DFT results

Calculations on CdZnSi2O6 (R3) with PBE yield an electron effective mass m* of 0.32 m0. Calculations on Ga1 In2 O6 Sc1 (#146) ([1-100] axis strained uniaxially by +2%) with PBEsol yield a calculated lowest direct bandgap of 2.534 eV. Calculations on corundum-type Ti2O3 (#167) ([11-20] axis strained uniaxially by +1%) with PET-OMat-S (machine-learned potential) yield a strain energy of 0.595 meV per atom and a uniaxial stress (+ tensile, − compressive) of 1.771 GPa. With LDA, we obtain for KCrS2 (R-3m) (-3.6% biaxial strain in the (0001) plane) a largest atomic spin magnetic moment of 2.849 μ_B. Experiment gives unstrained KCrS2 (R-3m) an ordered moment of 3.04 μB (for Cr, by neutron scattering). With PBEsol, we obtain for orthorhombic ZnSiN2 ([100] axis strained uniaxially by +1.5%) a static relative permittivity of 9.7. Calculations on K1 Na2 S3 (#38) ([100] axis strained uniaxially by +0.75%) with PBE yield an atomic volume of 25.9 Å³ per atom. With PET-OMat-S (machine-learned potential), we obtain for Al5 In2 N7 (#119) an elastic stiffness coefficient c44 of 128.3 GPa, a ν (Hill average) of 0.265, a Vickers hardness predicted by an empirical model of 14.08 GPa, a longitudinal sound speed in the polycrystalline material of 7.997 km s⁻¹, a transverse wave speed c_T in a polycrystalline solid of 4.520 km s⁻¹ and a Debye temperature from elastic constants of 653.3 K. With r2SCAN, we obtain for K2 S5 Si3 Sr8 (#42) (at 0.5 GPa) a length of lattice vector a of 12.15 Å, a b of 15.88 Å, a unit-cell parameter c of 11.02 Å, a theoretical density of 3.196 g cm⁻³, a mean distance to the closest neighbouring atom of 2.853 Å and a shortest Sr nearest-neighbour distance of 2.751 Å. Calculations on B1 In2 N3 (#186) with PET-OMat-S (machine-learned potential) (remark: without LO-TO splitting) yield a highest optical phonon frequency at Γ of 1180 1/cm. Calculations on wurtzite GaAs ([11-20] axis strained uniaxially by -0.75%) with GW (G0W0 from PBE) yield a calculated band gap of 1.34 eV. Measurements on unstrained GaAs (phase not stated) find a band gap of 1.4 eV (direct, absorption edge). Calculations on ordered In0.5GaAl0.5O3 (#146) (+2% (0001) biaxial strain) with PBE (remark: doubtful) yield a hole conductivity effective mass (directional harmonic mean) of 1.610 m0. Calculations on Al1 Ga3 In2 N6 (#8) (-1.2% (100) biaxial strain) with PBE yield an atomic volume of 12.7 Å³ per atom.